Computed values

LiAuTa2O6 [R3] | DFT-PBE | cell volume per atom 11.8 Å³ per atom
ordered Ge0.375Si0.625 [No. 38], +1.5% biaxial strain in the (001) plane | CHGNet 0.3.0 (machine-learned potential) (remark: without LO-TO splitting) | highest phonon wavenumber at q = 0 (without LO–TO splitting) 360 1/cm
Mg2ZnO3 [No. 164], -0.5% uniaxial strain along [0001] | PBEsol+D3(BJ) | lowest Γ-point phonon frequency excluding acoustic modes (imaginary reported as negative) 149.6 1/cm | mean electronic dielectric constant ε_∞ 3.747 | directionally averaged long-wavelength refractive index 1.936 | n_e − n_o -0.023
LaYSc2O6 [Cm], +0.75% uniaxial strain along [100] | DFT-r2SCAN | directionally averaged hole effective mass (harmonic mean) 2.278 m₀ | strain-induced change in total energy 0.214 meV per atom | uniaxial stress (+ tensile, − compressive) 0.928 GPa
zinc blende GaAs [No. 216] | DFT-HSE06 | calculated electronic band gap 1.03 eV [lab value: band gap 1.35 eV (cubic)]
Li2RhGa [No. 216], +1.5% biaxial strain in the (001) plane | DFT (LDA) | DOS near E_F (about ±0.2 eV) 0.330 states/eV per atom | ⟨v_F⟩ 7.687 10⁵ m/s
ordered In0.4Ga0.6As [No. 160], -2% biaxial strain in the (0001) plane | DFT-PBE | strain-induced change in total energy 8.354 meV per atom | average in-plane normal stress (+ tensile, − compressive) -2.567 GPa
corundum-type In2O3 | DFT-PBE | heat of formation -1.55 eV atom⁻¹ [lab value: formation enthalpy -925.92 kJ/mol (α, 298 K)]
Sc2TaNbO8 [No. 3], +1.2% uniaxial strain along [100] | DFT (LDA) | strain-induced change in total energy 0.752 meV per atom | uniaxial stress (+ tensile, − compressive) 1.813 GPa
GeV4O7 [P63] | PBE+U | heat of formation -2.24 eV atom⁻¹
WReS3Se [No. 156] | PBE+D3(BJ) | density ρ 8.552 g/cc | mean distance to the closest neighbouring atom 2.421 Å | cell parameter a 3.138 Å | cell length c 12.42 Å | average distance from the W site to its 6 nearest neighbors 2.406 Å
ZnGeN2 [P3m1] | PBE+D3 (remark: without LO-TO splitting) | highest phonon wavenumber at q = 0 (without LO–TO splitting) 728 1/cm [lab value: ZnGeN2 (Pna21): highest zone-centre phonon 785.9 cm⁻¹ (single crystal, polarized micro-Raman)]
BiIn3O6 [No. 146], +2% biaxial strain in the (0001) plane, other dimensions held | DFT-PBEsol | directionally averaged hole effective mass (harmonic mean) 2.403 m₀ | average in-plane normal stress (+ tensile, − compressive) 7.079 GPa
Cd4S2SeTe, two-dimensional (2D) nanosheet | DFT-PBE (remark: doubtful) | WF 4.58 eV
Hg [No. 139] | DFT-PBEsol (remark: doubtful: it includes the strain energy of another functional's geometry) | structural energy difference relative to the P6/mmm form -1.06 meV per atom
RuV2NbO8 [No. 65] | SevenNet-0 (machine-learned potential) | bulk modulus K 193 GPa
C14 ScMn2 | DFT (LDA) | heat of formation -0.20 eV atom⁻¹
NbFeP [No. 216] | BLYP | calculated electronic band gap 0.52 eV
ordered Mg0.5Zn0.5 [No. 51] | DFT-r2SCAN | DOS near E_F (about ±0.2 eV) 0.261 states/eV per atom | ⟨v_F⟩ 10.22 10⁵ m/s
ZrPtS4, two-dimensional (2D) nanosheet, -1% uniaxial strain in its plane, at right angles to a shortest lattice vector | GFN1-xTB (tight binding) (remark: without LO-TO splitting) | highest phonon wavenumber at q = 0 (without LO–TO splitting) 315 1/cm
AlBN2 [Aem2] | DFT (LDA) | calculated electronic band gap 2.24 eV
L10 FeNi, -1% biaxial strain in the (001) plane | DFT-PBEsol | cell volume per atom 10.7 Å³ per atom [lab value: unstrained FeNi (P4/mmm): volume 11.49 Å³/atom (diffraction)]
SrCaCd4Bi4 [P2/m], +3% biaxial strain in the (001) plane | DFT-PBEsol | strain-induced change in total energy 9.547 meV per atom | average in-plane normal stress (+ tensile, − compressive) 1.726 GPa
MoO3 [No. 63], at 4 GPa | GW (G0W0 from PBE) | calculated smallest valence-to-conduction band gap at the same k-point 1.430 eV [lab value: MoO3 (orthorhombic alpha-MoO3, Pnma): smallest direct gap 3.2 eV (nanostructure, diffuse reflectance spectroscopy)]